rhombohedral CuCdSn₂O₆ (R3) by PBEsol -> cell volume per atom 12.1 Å³/atom
orthorhombic FeTeSe (Pmn2₁) by SevenNet-0+D3(BJ) (machine-learned potential) -> cell volume per atom 18.1 Å³/atom
zinc-blende gallium(III) phosphide by r2SCAN -> cell volume per atom 20.3 Å³/atom [lab value: volume 20.24 Å³/atom (diffraction)]
monoclinic GaAl₃N₄ (Pm) by PET-OMAD-S (machine-learned potential) -> cell volume per atom 10.7 Å³/atom
tetragonal bismuth oxyselenide (I4/mmm) by LDA -> cell volume per atom 18.3 Å³/atom [lab value: volume 18.49 Å³/atom (diffraction)]
orthorhombic WMo₂Si₆ (Immm) by MACE-MPA-0 (machine-learned potential) -> cell volume per atom 13.6 Å³/atom
tetragonal SnSi₂ (I4̄m2) by LDA (remark: doubtful: it relaxed to a cell whose proportions differ from the given one's by over 8%) -> cell volume per atom 24.0 Å³/atom
cubic Cd₇Ag (Fm3̄m) by r2SCAN -> cell volume per atom 20.8 Å³/atom
rhombohedral YInAl₂N₄ (R3m) by PBEsol -> cell volume per atom 10.9 Å³/atom
CdO (Fm-3m) by PBEsol -> cell volume per atom 13.0 Å³/atom [lab value: volume 12.95 Å³/atom (diffraction)]
hexagonal Hf₃Sb (P6₃/mmc) by PBE -> cell volume per atom 21.6 Å³/atom
Li2ZnCdAs2 (P-4m2) by PET-OMAD-S (machine-learned potential) -> cell volume per atom 18.5 Å³/atom
2H-SnS2 (P-3m1) by PBE+D3(BJ) -> cell volume per atom 22.5 Å³/atom
trigonal Fe₂Ni (P3̄m1) by PET-OMat-S (machine-learned potential) -> cell volume per atom 11.4 Å³/atom
orthorhombic MgPb (Pmma) by PBEsol -> cell volume per atom 25.2 Å³/atom
monoclinic Zn₅S₃Se₂ (C2) by Stillinger-Weber (force field) -> cell volume per atom 21.2 Å³/atom